Computed values

Within EAM (force field), Ti4CuNi7Al4 (P-43m, no. 215) is found to have an atomic volume of 14.0 Å³/atom.
Within MS-PBEl, MgPtZn (F-43m) is found to have an atomic volume of 18.7 Å³/atom.
Cu2ZnGa2Se4S (Cm, no. 8) was studied in DFT-LDA, where its atomic volume equals 20.5 Å³/atom.
Within GGA-PBEsol, Co3Ge2 (R-3m) is found to have an atomic volume of 12.4 Å³/atom.
Pd2PtGe2 (Cmc21) was studied in r2SCAN meta-GGA, where its atomic volume equals 15.9 Å³/atom.
Hf2ZrSnO8 (P-42m, no. 111) was studied in HSE06 hybrid DFT, where its atomic volume equals 11.0 Å³/atom.
Within MACE-MPA-0 (machine-learned potential), Cu2ZnBr4 (I-42m, no. 121) is found to have an atomic volume of 27.1 Å³/atom.
Within GGA-PBEsol, MoFeRhNi (I-4m2) is found to have an atomic volume of 12.5 Å³/atom.
FeRu4CoAl6 (Amm2) was studied in PET-OMat-S (machine-learned potential) (remark: not the ground state), where its atomic volume equals 13.1 Å³/atom.
Within GGA-PBEsol, BaZn2AlGe (I4mm) is found to have an atomic volume of 21.2 Å³/atom.
Within BEEF-vdW, Pb2GeO4 (Fddd) is found to have an atomic volume of 17.3 Å³/atom.
Within HSE06 hybrid DFT, MgCdTeSe (Cc) is found to have an atomic volume of 30.9 Å³/atom.
Within GGA-PBEsol, Ag6SnSb (P-6m2, no. 187) is found to have an atomic volume of 18.4 Å³/atom.
Within r²SCAN+rVV10, MoRu2Co (P-6m2) is found to have an atomic volume of 13.4 Å³/atom.
Within DFT-LDA, RhSbS3 (P21/m, no. 11) is found to have an atomic volume of 19.5 Å³/atom.
As measured, LaNbO4 (C2/c) has a volume of 13.95 Å³/atom (diffraction). LaNbO4 (Cmc21) was studied in MACE-MPA-0 (machine-learned potential), where its atomic volume equals 14.2 Å³/atom.
Sr6Te4SSe (C2/m, no. 12) was studied in r2SCAN meta-GGA, where its atomic volume equals 34.9 Å³/atom.
Within r2SCAN meta-GGA, Ti4NbCo5 (P4/mmm, no. 123) (remark: doubtful) is found to have an atomic volume of 13.6 Å³/atom.
Within EAM (force field), Fe7Co (Fmmm, no. 69) is found to have an atomic volume of 11.7 Å³/atom.
Within GGA-PBEsol, WVO4 (I41md, no. 109) is found to have an atomic volume of 10.3 Å³/atom.
KBr3 (P-1, no. 2) was studied in PET-OMat-S+D3(BJ) (machine-learned potential), where its atomic volume equals 35.9 Å³/atom.
NaCaInF6 (P3, no. 143) was studied in HSE06 hybrid DFT, where its atomic volume equals 11.8 Å³/atom.
CaZn3PS2Cl (Immm, no. 71) was studied in SevenNet-0 (machine-learned potential), where its atomic volume equals 20.3 Å³/atom.
Within HSE06 hybrid DFT, NaBeP (P-6m2, no. 187) is found to have an atomic volume of 17.3 Å³/atom.